Ca2DyTaO6 (R3)
functional: DFT (r2SCAN)
optical permittivity ε_opt: 3.78
lowest optical phonon frequency at Γ: 122 cm-1
highest zone-centre phonon wavenumber with the longitudinal-optical (LO) correction: 742 cm-1

CaNdNiO6Ta (P2_1, no. 4)
functional: HSE06, on the structure from r²SCAN+U
optical permittivity ε_opt: 4.26

GdAlO3 perovskite (Pnma)
functional: HSE06, on the structure from r²SCAN
optical permittivity ε_opt: 3.93

lutetium hafnium tantalum oxide (LuHfTaO6) (P2_12_12_1, no. 19)
functional: hybrid DFT (HSE06)
optical permittivity ε_opt: 4.23
lowest optical phonon frequency at Γ: 51 cm-1
highest zone-centre phonon wavenumber with the longitudinal-optical (LO) correction: 864 cm-1

lanthanum indium oxide (La3InO6) (R-3, no. 148)
functional: DFT (r2SCAN)
optical permittivity ε_opt: 4.05
lowest optical phonon frequency at Γ: 72 cm-1
highest zone-centre phonon wavenumber with the longitudinal-optical (LO) correction: 560 cm-1

rock-salt BaO
functional: DFT (r2SCAN)
optical permittivity ε_opt: 3.88
lowest optical phonon frequency at Γ: 103 cm-1
highest zone-centre phonon wavenumber with the longitudinal-optical (LO) correction: 404 cm-1
expt.: electronic permittivity 3.83 (rocksalt)

kyanite (Al2SiO5) (P-1)
functional: DFT (r2SCAN)
optical permittivity ε_opt: 2.92
lowest optical phonon frequency at Γ: 179 cm-1
highest zone-centre phonon wavenumber with the longitudinal-optical (LO) correction: 1095 cm-1

Na2SrO2 (P-3m1)
functional: DFT (r2SCAN)
optical permittivity ε_opt: 3.10
lowest optical phonon frequency at Γ: 138 cm-1
highest zone-centre phonon wavenumber with the longitudinal-optical (LO) correction: 477 cm-1

perovskite LaLuO3
functional: hybrid DFT (HSE06)
optical permittivity ε_opt: 4.06
lowest optical phonon frequency at Γ: 75 cm-1
highest zone-centre phonon wavenumber with the longitudinal-optical (LO) correction: 632 cm-1

magnesium titanium oxide (Mg4Ti3O10) (C2, no. 5)
functional: hybrid DFT (HSE06)
optical permittivity ε_opt: 3.74
lowest optical phonon frequency at Γ: 114 cm-1
highest zone-centre phonon wavenumber with the longitudinal-optical (LO) correction: 805 cm-1

Hf2TaO5N (P21/c)
functional: hybrid DFT (HSE06)
optical permittivity ε_opt: 5.05
lowest optical phonon frequency at Γ: 96 cm-1
highest zone-centre phonon wavenumber with the longitudinal-optical (LO) correction: 825 cm-1

lead aluminum oxide (PbAl2O4) (Cmcm, no. 63)
functional: DFT (r2SCAN)
optical permittivity ε_opt: 3.68
lowest optical phonon frequency at Γ: 36 cm-1
highest zone-centre phonon wavenumber with the longitudinal-optical (LO) correction: 940 cm-1

strontium lanthanum tantalum oxide (Sr2LaTaO6) (Pc, no. 7)
functional: DFT (r2SCAN)
optical permittivity ε_opt: 4.03
lowest optical phonon frequency at Γ: 63 cm-1
highest zone-centre phonon wavenumber with the longitudinal-optical (LO) correction: 742 cm-1

yttrium aluminum oxide (YAlO3) (Pbcm, no. 57)
functional: DFT (r2SCAN)
optical permittivity ε_opt: 3.90
lowest optical phonon frequency at Γ: 58 cm-1
highest zone-centre phonon wavenumber with the longitudinal-optical (LO) correction: 778 cm-1
expt.: YAlO3 (orthorhombic distorted perovskite (Pbnm), Pnma): electronic permittivity 3.677 (single crystal, along a, 300 K, spectroscopic ellipsometry)

ordered Hf0.5Zr0.5O2 (P-1, no. 2)
functional: DFT (r2SCAN)
optical permittivity ε_opt: 4.70
lowest optical phonon frequency at Γ: 112 cm-1
highest zone-centre phonon wavenumber with the longitudinal-optical (LO) correction: 806 cm-1

BrInS (R3m, no. 160)
functional: HSE06+D3
optical permittivity ε_opt: 4.90
lowest optical phonon frequency at Γ: 61 cm-1
highest zone-centre phonon wavenumber with the longitudinal-optical (LO) correction: 324 cm-1

BaMn2P2 (I4/mmm)
functional: HSE06, on the structure from r²SCAN
optical permittivity ε_opt: 9.81

calcium hafnium zirconium oxide (Ca2HfZrO6) (P2_1/c, no. 14)
functional: hybrid DFT (HSE06)
optical permittivity ε_opt: 3.93
lowest optical phonon frequency at Γ: 88 cm-1
highest zone-centre phonon wavenumber with the longitudinal-optical (LO) correction: 790 cm-1

H-type La2O7Si2
functional: hybrid DFT (HSE06)
optical permittivity ε_opt: 3.27
lowest optical phonon frequency at Γ: 49 cm-1
highest zone-centre phonon wavenumber with the longitudinal-optical (LO) correction: 1069 cm-1

aluminum zirconium oxide (Al2ZrO5) (Cmcm, no. 63)
functional: DFT (r2SCAN)
optical permittivity ε_opt: 3.44
lowest optical phonon frequency at Γ: -49 cm-1
highest zone-centre phonon wavenumber with the longitudinal-optical (LO) correction: 929 cm-1

FHfLa2O7Ta (P-1, no. 2)
functional: hybrid DFT (HSE06)
optical permittivity ε_opt: 3.82
lowest optical phonon frequency at Γ: 73 cm-1
highest zone-centre phonon wavenumber with the longitudinal-optical (LO) correction: 798 cm-1

calcite-type BGaO3 (R-3c, no. 167)
functional: hybrid DFT (HSE06)
optical permittivity ε_opt: 3.36
lowest optical phonon frequency at Γ: 220 cm-1
highest zone-centre phonon wavenumber with the longitudinal-optical (LO) correction: 1444 cm-1

magnesium niobium oxide (Mg3Nb2O8) (C2/m, no. 12)
functional: DFT (r2SCAN)
optical permittivity ε_opt: 3.46
lowest optical phonon frequency at Γ: 125 cm-1
highest zone-centre phonon wavenumber with the longitudinal-optical (LO) correction: 881 cm-1

La2O6S (C2/c, no. 15)
functional: hybrid DFT (HSE06)
optical permittivity ε_opt: 3.39
lowest optical phonon frequency at Γ: 81 cm-1
highest zone-centre phonon wavenumber with the longitudinal-optical (LO) correction: 1239 cm-1

claudetite II (As2O3) (P2_1/c, no. 14)
functional: DFT (r2SCAN)
optical permittivity ε_opt: 3.57
lowest optical phonon frequency at Γ: 26 cm-1
highest zone-centre phonon wavenumber with the longitudinal-optical (LO) correction: 852 cm-1

Ca3HfZrO7 (P21)
functional: DFT (r2SCAN)
optical permittivity ε_opt: 3.93
lowest optical phonon frequency at Γ: 85 cm-1
highest zone-centre phonon wavenumber with the longitudinal-optical (LO) correction: 763 cm-1

yttrium tungsten oxide (Y2WO6) (P2_12_12_1, no. 19)
functional: hybrid DFT (HSE06)
optical permittivity ε_opt: 4.04
lowest optical phonon frequency at Γ: 73 cm-1
highest zone-centre phonon wavenumber with the longitudinal-optical (LO) correction: 868 cm-1

Sm2MgZrO6 (P21/c)
functional: hybrid DFT (HSE06)
optical permittivity ε_opt: 3.98
lowest optical phonon frequency at Γ: 81 cm-1
highest zone-centre phonon wavenumber with the longitudinal-optical (LO) correction: 687 cm-1

O5SiSnSr (C2/c, no. 15)
functional: hybrid DFT (HSE06)
optical permittivity ε_opt: 3.11
lowest optical phonon frequency at Γ: 53 cm-1
highest zone-centre phonon wavenumber with the longitudinal-optical (LO) correction: 990 cm-1

gadolinium hafnium oxide (Gd2Hf2O7) (Fd-3m, no. 227)
functional: HSE06, on the structure from r²SCAN
optical permittivity ε_opt: 4.06

Ca3WO6 (R3)
functional: hybrid DFT (HSE06)
optical permittivity ε_opt: 3.64
lowest optical phonon frequency at Γ: 157 cm-1
highest zone-centre phonon wavenumber with the longitudinal-optical (LO) correction: 824 cm-1

yttrium magnesium zirconium oxide (Y2MgZrO6) (P2_1/c, no. 14)
functional: hybrid DFT (HSE06)
optical permittivity ε_opt: 3.86
lowest optical phonon frequency at Γ: 92 cm-1
highest zone-centre phonon wavenumber with the longitudinal-optical (LO) correction: 706 cm-1